First-principles data

- ordered Mg₀.₅Cd₀.₂₅Zn₀.₂₅O (#156), ordering with P3m1 symmetry, 10% of pairs unlike: PBE+D3(BJ) (remark: doubtful: it includes the strain energy of another functional's geometry) formation energy -1.97 eV/atom
- Sr₂SbF (#123): PBEsol formation energy -2.07 eV/atom
- AuCuIn (F-43m): PBEsol formation energy 0.00 eV/atom
- PbCdS₂ (#140): PET-OMat-S (machine-learned potential) formation energy -0.43 eV/atom
- ordered InSe₀.₇₅S₀.₂₅ (#156): r²SCAN+D3(BJ) formation energy -0.68 eV/atom
- GaS (#225): vdW-DF-cx formation energy -0.53 eV/atom [experiment: GaS (P63/mmc): formation enthalpy -210 kJ/mol (298 K, thermochemical tables)]
- YAlN₂ (#156): LDA formation energy -1.74 eV/atom
- Mg₁₀AlAs (#38): PBEsol formation energy -0.03 eV/atom
- HgSTe₄ (#59): TPSS (remark: doubtful: it includes the strain energy of another functional's geometry) formation energy 0.17 eV/atom
- Zn₂CdTe₃ (#36): PBEsol+D3(BJ) (remark: doubtful: it includes the strain energy of another functional's geometry) formation energy -0.28 eV/atom
- LaYSc₂O₆ (#123): PBE formation energy -3.21 eV/atom
- Al₅Co₂MnPtNi (#6): LDA (remark: doubtful: it includes the strain energy of another functional's geometry) formation energy -0.64 eV/atom
- K2TaNbO6 (P4mm): r2SCAN (remark: doubtful: it includes the strain energy of another functional's geometry) formation energy -2.82 eV/atom
- CoCu (#166): revPBE formation energy 0.14 eV/atom
- TiVCN (#160): PBEsol formation energy -1.18 eV/atom
- pyrite-type SiP2 (Pa-3): PBEsol formation energy -0.21 eV/atom
- Mg5ZnSe6 (R3): LDA (remark: doubtful: it includes the strain energy of another functional's geometry) formation energy -1.07 eV/atom
- ordered BaHf₀.₅Zr₀.₅N₂ (#99): PBE (remark: doubtful: it includes the strain energy of another functional's geometry) formation energy -1.39 eV/atom
- C2Ge5Si5 (P3m1): r2SCAN formation energy 0.39 eV/atom
- Nb2WMoSe8 (Imm2): optB88-vdW (remark: doubtful: it includes the strain energy of another functional's geometry) formation energy -0.73 eV/atom
- Nb₄CN₃ (#65): PBEsol (remark: doubtful: it includes the strain energy of another functional's geometry) formation energy -1.07 eV/atom
- FeZnGeO₄ (#62): PBE+U formation energy -1.86 eV/atom
- MoC (P63/mmc): vdW-DF (remark: doubtful: it includes the strain energy of another functional's geometry) formation energy -0.06 eV/atom [experiment: MoC (phase not stated): formation enthalpy -28.5 kJ/mol (298.15 K)]
- Zr₂TiPtSi₄ (#6): PBEsol formation energy -0.71 eV/atom